Calculated properties

## NbTi$_{3}$C$_{4}$ [P$\bar{4}$3m, cubic], uniaxially strained by +2% along [110]
DFT-PBE results
N(E) within ~0.2 eV of E$_{F}$: 0.402 states/eV per atom

## ordered W$_{0.5}$Mo$_{0.5}$S$_{2}$ [P$\bar{6}$m2, hexagonal], uniaxially strained by +2% along [11$\bar{2}$0]
optB88-vdW results
CBM effective mass: 0.71 m_0

## WZn$_{4}$O$_{7}$ [F$\bar{4}$3m, cubic]
HSE06@PBE results
calculated direct gap E$_{g}$,dir: 4.796 eV

## NaLiLa2Hf4O12 [P1]
DFT-HSE06 results
calculated VBM–CBM gap: 5.48 eV

## ordered Ga$_{0.2}$Al$_{0.8}$Sb [Imm2, orthorhombic], (100) biaxial strain, ε = -0.75%
DFT-PBEsol results
remark: doubtful
mean high-frequency relative permittivity: 12.95
directionally averaged long-wavelength refractive index: 3.599

## rock-salt lanthanum antimonide
r2SCAN+rVV10 results
N(E) within ~0.2 eV of E$_{F}$: 0.084 states/eV per atom

## Na2In2GeS6 [Cc], -0.8% uniaxial strain along [001]
DFT-PBEsol results
unit-cell edge length a: 12.07 Å
b lattice parameter: 7.925 Å
unit cell dimension c: 12.17 Å
ρ: 3.256 g/cm^3
mean NN distance: 2.404 Å
minimum distance from Ge to its nearest neighbors: 2.214 Å
experiment: Na2In2GeS6 (Cc): a = 12.165, b = 7.821, c = 12.236 Å (single crystal, 293 K, single-crystal X-ray diffraction, on the paper's own axes); unstrained Na2In2GeS6 (monoclinic, Cc): density = 3.256 g/cm³ (from X-ray cell)

## wurtzite aluminum antimonide [P6$_{3}$mc, hexagonal], (0001) biaxial strain, ε = +1%
SevenNet-l3i5 (machine-learned potential) results
average volume per atom: 30.6 Å³/atom
experiment: unstrained AlSb (F-43m): volume = 28.86 Å³/atom (diffraction)

## AuFeMn2O6 [R3]
DFT-PBE results
calculated VBM–CBM gap: 0.00 eV

## PbB$_{2}$SiO$_{6}$ [R$\bar{3}$, rhombohedral]
MACE-MPA-0 (machine-learned potential) results
remark: without LO-TO splitting
highest-frequency Γ mode without LO–TO splitting: 1196 cm⁻¹

## potassium hexafluorocobaltate(III) (K$_{3}$CoF$_{6}$) [Fm$\bar{3}$m, cubic], (001) biaxial strain, ε = +4.5%
MACE-MPA-0 (machine-learned potential) results
average volume per atom: 19.1 Å³/atom

## ordered Cd$_{0.25}$Zn$_{0.75}$Te [R3m, rhombohedral]
MACE-MPA-0 (machine-learned potential) results
enthalpy of formation: -0.48 eV/atom

## Ga4Te3Se [P3m1]
PBE+D3(BJ) results
average volume per atom: 28.6 Å³/atom

## ScGe$_{2}$SbTe$_{5}$ [P3m1, trigonal]
DFT (LDA) results
average volume per atom: 27.6 Å³/atom

## ZnPt [P6$_{3}$/mmc, hexagonal]
DFT-PBE results
average Fermi velocity: 5.726 10⁵ m/s

## VTaO$_{5}$ [Cmmm, orthorhombic], at 6 gigapascals
revPBE results
N(E) within ~0.4 eV of E$_{F}$: 0.129 states/eV per atom

## AlB$_{3}$As$_{4}$ [Pmm2, orthorhombic]
DFT-PBE results
calculated direct gap E$_{g}$,dir: 0.965 eV

## Ti$_{2}$ZrHf$_{2}$N$_{5}$ [Cm, monoclinic], (010) biaxial strain, ε = -2.4%
DFT-PBE results
remark: doubtful
energy difference ΔE with respect to the unstrained lattice: 26.23 meV atom⁻¹

## CoPt$_{3}$Si$_{4}$ [P2$_{1}$/m, monoclinic]
DFT-PBEsol results
minimum distance from Si to its nearest neighbors: 2.303 Å
longest Si–X distance (X = first-shell neighbor): 2.999 Å

## InBN$_{2}$ [Cmm2, orthorhombic]
DFT (LDA) results
remark: doubtful: the gap is so narrow that the bands may be crossed or inverted
calculated direct gap E$_{g}$,dir: 0.167 eV

## CoFe$_{3}$Te$_{4}$ [P$\bar{4}$m2, tetragonal], (001) biaxial strain, ε = -1.5%
rev-vdW-DF2 results
net magnetization: 0.61 μ_B/atom

## TaPtS4 [P2/m]
PET-MAD-S 1.6 (machine-learned potential) results
remark: doubtful: it includes the strain energy of another functional's geometry
enthalpy of formation: -0.76 eV/atom

## Sn$_{2}$Fe$_{5}$HfGe$_{2}$ [Cm, monoclinic]
MACE-MPA-0 (machine-learned potential) results
lowest zone-center optical phonon frequency (negative if imaginary): 62.69 cm⁻¹

## HfTiPb$_{2}$O$_{6}$ [P4/mmm, tetragonal], at 2 gigapascals
DFT-PBEsol results
hole conductivity effective mass (directional harmonic mean): 0.417 m_0

## ordered W$_{0.5}$Mo$_{0.5}$O$_{3}$ [P4/nmm, tetragonal], at 10 gigapascals
HSE06@PBE results
calculated direct gap E$_{g}$,dir: 1.829 eV

## Ta$_{2}$NaKO$_{6}$ [P4/mmm, tetragonal]
DFT-PBE results
unit-cell edge length a: 4.005 Å
unit cell dimension c: 8.006 Å
ρ: 6.725 g/cm^3
mean NN distance: 2.161 Å
minimum distance from O to its nearest neighbors: 1.982 Å
longest O–X distance (X = first-shell neighbor): 2.021 Å

## InGaSb2 [Cm]
DFT-PBEsol results
average volume per atom: 31.5 Å³/atom

## Zn$_{6}$CdCaS$_{8}$ [P$\bar{4}$2m, tetragonal]
DFT-PBE results
lowest zone-center optical phonon frequency (negative if imaginary): 62.20 cm⁻¹
mean high-frequency relative permittivity: 5.698
directionally averaged long-wavelength refractive index: 2.387

## niobium diselenide (NbSe$_{2}$), isolated sheet
DFT-r2SCAN results
vacuum work function: 5.71 eV

## Ga$_{2}$YN$_{3}$ [P3m1, trigonal]
DFT-PBEsol results
remark: doubtful
hole conductivity effective mass (directional harmonic mean): 1.112 m_0

## Cu$_{3}$Ba$_{2}$ScO$_{7}$ [Pmmm, orthorhombic], at 4 gigapascals
DFT-PBEsol results
longest Cu–X distance (X = first-shell neighbor): 1.921 Å
volumetric change: -2.898 %

## Zr2InC MAX phase [P63/mmc]
rSCAN results
remark: doubtful: the average over energy may be far from the value at the Fermi level itself, and can even change the other way
N(E) within ~0.2 eV of E$_{F}$: 0.267 states/eV per atom